Calculated properties

We ran HSEsol on Al3PAs2 in P3m1 and found that its calculated lowest direct bandgap is 2.943 eV.
We ran DFT (PBE) on rock-salt InN in Fm-3m and found that its incompressibility is 149 GPa. Experiment gives InN (Fm-3m) a bulk modulus of 163 GPa (rock-salt, high-pressure phase, zero-pressure value, energy-dispersive XRD).
We ran rVV10 on alpha-SnSe and found that its polycrystalline shear modulus in the Voigt-Reuss-Hill approximation is 15.58 GPa, its aggregate Young's modulus Y (VRH) is 39.75 GPa and its νH is 0.276. Measurements on it find a shear modulus of 16 GPa (α), a Young's modulus of 39 GPa (α) and a Poisson's ratio of 0.22 (α).
We ran PET-MAD-S 1.6 (machine-learned potential) on NbP in I41md (remark: without LO-TO splitting) and found that its ω_max(Γ) is 359 cm^-1. Measurements on it find a highest zone-centre phonon of 391 cm⁻¹ (single crystal, Raman at room temperature).
When LiSr2Ge3 in Pnnm (uniaxially strained by -2% along [010]) is calculated with MACE-MPA-0 (machine-learned potential), the cell volume per atom is 25 Å3/atom.
When In3Ga2AlSb6 in P3m1 (P3m1 order with 12% unlike pairs) is calculated with r2SCAN meta-GGA (remark: doubtful: it includes the strain energy of another functional's geometry), the energy per atom referenced to the P3m1-ordered phase with 0% unlike pairs is 0.555 meV/atom.
When Mg3Zn2O5 in R-3m is calculated with SevenNet-l3i5 (machine-learned potential), the formation energy from the elements is -2.1 eV per atom.
We ran HSE06 hybrid DFT on wurtzite AlAs in P63mc and found that its calculated VBM–CBM gap is 2.4 eV. In the lab, AlAs (F-43m) shows a band gap of 2.16 eV (298 K).